Simulation summary

compound & symmetry & case & theory & result & measured \\
\hline
dimolybdenum nitride & Pmmn, no. 59 & - & DFT (r2SCAN) & lattice constant a 2.879 Å; lattice constant b 4.189 Å; lattice constant c 5.946 Å; density 9.535 g/cm³; mean distance to the nearest neighbour 2.115 Å & Mo2N (phase not stated): density = 9.46 g/cm³ \\
CaMg₂Bi₂ & P-3m1, no. 164 & +0.75% isotropic strain within the (0001) plane & DFT (r2SCAN) & lattice constant a 4.783 Å; lattice constant c 7.670 Å; density 5.537 g/cm³; mean distance to the nearest neighbour 3.011 Å; shortest distance from Bi to its first shell of neighbours 2.931 Å; longest distance from Bi to its first shell of neighbours 3.330 Å & unstrained CaMg2Bi2 (Al2CaSi2 type, P-3m1): density = 5.8 g/cm³ (direct density measurement); unstrained CaMg2Bi2 (trigonal CaAl2Si2-type, P-3m1): a = 4.724 Å (300 K, powder XRD) \\